Simulation summary

* La2NiCuGe2 (space group P-6m2), -1% biaxial strain in the (0001) plane: PBEsol average volume per atom 20.7 Å³ per atom
* Ta3SBr7 (space group Cm): HSE06+D3(BJ) theoretical electronic band gap 1.60 eV
* VHf2S6 (space group R-3, No. 148), at p = 3 GPa: rMGGAC magnetic moment 0.11 μB per atom
* PdPt2La3Mg3 (space group P-62m, No. 189): PET-OMat-S (machine-learned potential) average volume per atom 23.9 Å³ per atom
* AgLa5Se8 (space group I-4, No. 82): BEEF-vdW ΔEf -1.85 eV/atom
* ZnBaSb2 (space group P4/nmm, No. 129), ε_biax = +1.6% in the (001) plane: HSE06 theoretical electronic band gap 0.00 eV
* CoHgS2 (space group R-3m, No. 166): PBEsol density of states N(E) averaged over approximately EF ± 0.2 eV 0.526 states/eV per atom, mean Fermi velocity ⟨vF⟩ 4.043 10⁵ m/s, isotropic shear modulus μ (Hill approximation) 22.82 GPa, Young's modulus (Voigt–Reuss–Hill average) 61.99 GPa, second-order elastic constant C11 130.2 GPa, second-order elastic constant C12 58.05 GPa
* Bi2PbS4 (space group R-3m, No. 166), ε_biax = -2% in the (0001) plane: r2SCAN+rVV10 average volume per atom 25.7 Å³ per atom [experiment: unstrained Bi2PbS4 (Pnma): volume = 25.19 Å³/atom (diffraction)]
* CuNaSe (space group Cmme, No. 67): MACE-MPA-0 (machine-learned potential) (remark: doubtful: it relaxed to a cell whose proportions differ from the given one's by over 8%) isotropic shear modulus μ (Hill approximation) 5.01 GPa, Young's modulus (Voigt–Reuss–Hill average) 13.96 GPa, Hill-averaged Poisson ratio 0.394, polycrystalline longitudinal sound velocity 2.819 km s⁻¹, speed of sound (shear waves, polycrystal) 1.179 km s⁻¹, Debye temperature (elastic) 135.0 K
* Ni3Ti (space group Fm-3m, No. 225): r²SCAN theoretical density 8.003 g/cm^3, mean nearest-neighbour distance 2.471 Å, length of lattice vector a 5.707 Å, average of the 8 shortest interatomic distances from the Ni site 2.471 Å
* AlInScAg (space group Pmmm, No. 47), uniaxially strained by +1.5% along [010], zero transverse strain: r²SCAN mean nearest-neighbour distance 3.018 Å, minimum first-shell coordination distance d_min of Ag 3.018 Å, longest Ag–X distance (X = first-shell neighbor) 3.040 Å
* TaBa3O6 (space group C2/m, No. 12): PBEsol ΔEf -2.78 eV/atom
* CaTl2Bi2 (space group I4/mmm): r²SCAN density of states N(E) averaged over approximately EF ± 0.2 eV 0.470 states/eV per atom, energy relative to the P63/mmc phase -11.43 meV atom⁻¹
* W3V2O12 (space group Pbcn, No. 60): PBEsol magnetic moment 0.24 μB per atom
* Ag2Ir2Ca3SrN2 (space group Fmmm, No. 69): HSE06 Debye temperature (elastic) 304.6 K
* In5Ni (space group I4/mcm, No. 140), ε_biax = -1.5% in the (001) plane: PET-OMat-S (machine-learned potential) average volume per atom 22.6 Å³ per atom
* Mo3Co4 (space group I4/mmm, No. 139): PBEsol average volume per atom 12.3 Å³ per atom
* SrCaIrGaO6 (space group Cm), +2% uniaxial strain along [001]: SevenNet-l3i5 (machine-learned potential) average volume per atom 12.1 Å³ per atom
* TiWNb2O8 (space group Cmmm, No. 65): r²SCAN density of states N(E) averaged over approximately EF ± 0.4 eV 0.373 states/eV per atom, isotropic shear modulus μ (Hill approximation) 110.5 GPa, Young's modulus (Voigt–Reuss–Hill average) 290.3 GPa, Hill-averaged Poisson ratio 0.314, polycrystalline longitudinal sound velocity 7.815 km s⁻¹, speed of sound (shear waves, polycrystal) 4.070 km s⁻¹
* Pt3SnZrSe10 (space group P3m1, No. 156), ε_biax = +0.8% in the (0001) plane: r2SCAN+D3(BJ) average volume per atom 22.9 Å³ per atom
* AlAg4Sc5 (space group P4/mmm, No. 123): PET-OMat-S (machine-learned potential) ΔEf -0.32 eV/atom
* AlAu2Zr (space group P6_3/mmc, No. 194), ε_biax = -0.8% in the (0001) plane: LDA density of states N(E) averaged over approximately EF ± 0.2 eV 0.522 states/eV per atom, ΔE vs. the undeformed cell 2.001 meV atom⁻¹, mean in-plane stress (negative in compression) -2.250 GPa
* Fe2MnSiGe (space group Pm, No. 6): r²SCAN ΔEf -0.10 eV/atom
* VW2O6 (space group P4_2/mnm, No. 136): HSE06 (remark: without LO-TO splitting) ω_max(Γ) 894 cm⁻¹
* GaAlS2Se (space group Cmc2_1, No. 36), ε_biax = +0.8% in the (010) plane: r2SCAN+D3(BJ) average volume per atom 20.7 Å³ per atom
* MoW2Si2 (space group P4/mbm, No. 127): HSE06 second-order elastic constant C44 178.2 GPa, Hill-averaged Poisson ratio 0.327, polycrystalline longitudinal sound velocity 5.784 km s⁻¹, speed of sound (shear waves, polycrystal) 2.930 km s⁻¹, Debye temperature (elastic) 404.2 K
* Co4Mn3 (space group I4/mmm, No. 139): MACE-MPA-0 (machine-learned potential) second-order elastic constant C44 132.2 GPa, Hill-averaged Poisson ratio 0.268, polycrystalline longitudinal sound velocity 5.672 km s⁻¹, speed of sound (shear waves, polycrystal) 3.191 km s⁻¹, Debye temperature (elastic) 464.8 K
* tetragonal MoBaO4, under uniaxial strain of -1.5% in the [100] direction: HSE06 theoretical Eg (direct) 5.702 eV, directionally averaged hole effective mass (harmonic mean) 3.228 m0, ΔE vs. the undeformed cell 0.730 meV atom⁻¹, σ (uniaxial, tension positive) -0.808 GPa [experiment: unstrained MoBaO4 (scheelite, I41/a): optical gap = 4.5 eV (powder, ball-milled 5 h at 500 rpm, crystallite size 24 nm, UV-Vis absorption)]
* ZnPd3Mg4 (space group R-3m, No. 166): optB86b-vdW density of states N(E) averaged over approximately EF ± 0.2 eV 0.348 states/eV per atom
* CaMgZnSi2 (space group I-4m2), on the lattice of CaAgZnSi2: r²SCAN bulk modulus 83 GPa
* Al6CrZr (space group P4/mmm, No. 123): r²SCAN (remark: doubtful) second-order elastic constant C44 96.84 GPa, orbital moment m_orb of the most strongly magnetic element -0.004 Bohr magnetons, Hill-averaged Poisson ratio 0.167, polycrystalline longitudinal sound velocity 7.582 km s⁻¹, speed of sound (shear waves, polycrystal) 4.793 km s⁻¹, Debye temperature (elastic) 622.1 K
* V4C2AsSe (space group P-6m2, No. 187): r²SCAN density of states N(E) averaged over approximately EF ± 0.2 eV 0.650 states/eV per atom